1. B2Fe2Gd [I4/mmm]: DFT (r2SCAN) atomic volume 12 Å³/atom
2. BaGe3Pd [I4mm]: DFT (r2SCAN) atomic volume 22 Å³/atom
3. BaZnO2 [P3121]: r²SCAN+rVV10 atomic volume 17 Å³/atom; vs expt.: volume 17.00 Å³/atom (diffraction)
4. PbSn3Te4 [Pm-3m]: r²SCAN+rVV10 atomic volume 32 Å³/atom